Computed values

Calculations on cubic TiVNiBe (space group F4̄3m) with DFT (r2SCAN) yield a magnetization M of 0.75 μB per atom.
Calculations on monoclinic KLiFe₂O₄ (space group P2₁) with DFT (r2SCAN) yield a mass per unit volume of 3.18 g cm⁻³, a signed distance to the hull of all other phases (positive above) of 38 meV/atom and a cohesive energy per atom of 4.72 eV atom⁻¹.
With DFT (r2SCAN), we obtain for tetragonal GdOsSi₃ (space group I4mm) a maximum on-site magnetic moment of 7.05 μ_B, a magnetization of 0.00 T, an unsigned degree of spin polarisation at E_F of 0.0 % and an energy advantage of parallel spin alignment over the best alternative arrangement of -11 meV per magnetic atom.
Calculations on tetragonal ReAlGe (space group P4/mmm) with DFT (r2SCAN) yield a cell volume per atom of 14.2 A^3/atom.
Calculations on GdPt3B (space group P4mm) with DFT (r2SCAN) yield a cell volume per atom of 16.0 A^3/atom.
Calculations on tetragonal BaRe₂Ir₄P₂ (space group P4/mmm) with DFT (r2SCAN) yield a mass per unit volume of 14.29 g cm⁻³, a cohesive energy per atom of 6.45 eV atom⁻¹ and a N(E_F) of 0.309 per eV per atom.
Calculations on orthorhombic CaBiO₂I (space group Cmcm) with DFT (PBE) yield a cell volume per atom of 22.4 A^3/atom.
With DFT (r2SCAN), we obtain for Tl2SeO3 (space group Cm) a mass per unit volume of 7.03 g cm⁻³, a signed distance to the hull of all other phases (positive above) of 7 meV/atom and a cohesive energy per atom of 3.43 eV atom⁻¹.
Calculations on Pb2TiTcO6 (space group C2/m) with hybrid DFT (HSE06) yield a magnetization M of 0.00 μB per atom.
With DFT (r2SCAN), we obtain for tetragonal Lu₂FeS₄ (space group I4₁/amd) a cell volume per atom of 22.5 A^3/atom. Experimentally, Lu2FeS4 (Fd-3m) has a volume of 22.54 Å³/atom (diffraction).
With DFT (r2SCAN), we obtain for orthorhombic RbPtH (space group Cmcm) an E_f of -0.31 eV atom⁻¹.
With DFT (r2SCAN), we obtain for Na2CdPb (space group P63/mmc) a cell volume per atom of 28.6 A^3/atom. Experimentally, Na2CdPb (F-43m) has a volume of 25.22 Å³/atom (diffraction).
With r2SCAN+U, we obtain for orthorhombic vanadium trifluoride (space group Pnma) a computed band gap of 1.21 eV.
Calculations on orthorhombic Li₅MnN₄ (space group Pmmn) with DFT (PBE) yield a computed smallest direct gap of 0.99 eV.
With hybrid DFT (HSE06), we obtain for wurtzite zinc monoxide a computed smallest direct gap of 2.53 eV. Experimentally, it has a band gap of 3.37 eV (powder, 10 K, photoluminescence).
With DFT (r2SCAN), we obtain for tetragonal HfGeS (space group I4/mmm) a mass per unit volume of 9.00 g cm⁻³, a signed distance to the hull of all other phases (positive above) of 80 meV/atom, a cohesive energy per atom of 5.50 eV atom⁻¹ and a N(E_F) of 0.25 per eV per atom. As measured, HfGeS (tetragonal, P4/nmm) has a density of 9.09 g/cm³ (X-ray density).
With r2SCAN+rVV10, we obtain for Na3Tl2Bi3 (space group Cmcm) a mass per unit volume of 7.42 g cm⁻³, a cohesive energy per atom of 2.19 eV atom⁻¹ and a N(E_F) of 0.259 per eV per atom.
With r2SCAN+U, we obtain for monoclinic Ni₃Pt₂O₈ (space group C2/m) a cell volume per atom of 11.5 A^3/atom.
Calculations on tetragonal zinc germanium dinitride (space group P4̄2c) with DFT (r2SCAN) (remark: the crystal is unstable) yield an energy release (−ΔE) on reactive uptake of O₂ of 5.08 eV per molecule.
Calculations on K2AgAuO4 (space group Amm2) with DFT (r2SCAN) yield a magnetization M of 0.00 μB per atom.
Calculations on C4N4Se (space group Cmcm) with r2SCAN+rVV10 yield a mass per unit volume of 1.90 g cm⁻³, a signed distance to the hull of all other phases (positive above) of 559 meV/atom and a cohesive energy per atom of 5.32 eV atom⁻¹.
Calculations on tetragonal Na₅CuO₂S (space group P4/mmm) with DFT (PBE) yield a mass per unit volume of 2.34 g cm⁻³, a signed distance to the hull of all other phases (positive above) of -7 meV/atom and a cohesive energy per atom of 3.14 eV atom⁻¹.
Calculations on orthorhombic osmium(IV) oxide (space group Pnma) with DFT (r2SCAN) yield an E_f of -0.93 eV atom⁻¹. In experiments on OsO2 (P42/mnm), the formation enthalpy is -294.7 kJ/mol, or -1.018 eV/atom (298 K, Kubaschewski thermochemical tables).
Calculations on rhombohedral potassium digermanate (space group R3) with DD-RSH-CAM with spin-orbit coupling yield a computed band gap of 7.20 eV.
With DFT (r2SCAN), we obtain for monoclinic La₂Fe₂P₂N (space group C2/m) an E_f of -1.11 eV atom⁻¹.
Calculations on wurtzite magnesium telluride (space group P6₃mc) with HSEsol yield a computed band gap of 3.28 eV. When it is measured, the band gap is 3.49 eV (β, wurtzite, direct).
Calculations on rhombohedral AgCuF₆ (space group R3̄) with hybrid DFT (HSE06) yield a computed smallest direct gap of 3.10 eV.
Calculations on monoclinic TlCo₂AlO₆ (space group C2/m) with r2SCAN+rVV10 yield a magnetization M of 0.00 μB per atom.
With DFT (PBE), we obtain for cubic LuScIr₂ (space group Fm3̄m) an E_f of -0.93 eV atom⁻¹.
With r2SCAN+rVV10, we obtain for tetragonal CsBrCl₃ (space group I4/mmm) a mass per unit volume of 3.22 g cm⁻³, a signed distance to the hull of all other phases (positive above) of 56 meV/atom and a cohesive energy per atom of 2.30 eV atom⁻¹.
Calculations on tetragonal CaYFe₂Ni₂Ge₂Si₂ (space group P4̄m2) with DFT (r2SCAN) yield a B_0 of 106 GPa.
With DFT (r2SCAN), we obtain for tetragonal LaPd₂Si₂ (space group I4/mmm) a mass per unit volume of 7.41 g cm⁻³, a cohesive energy per atom of 5.25 eV atom⁻¹ and a N(E_F) of 0.46 per eV per atom.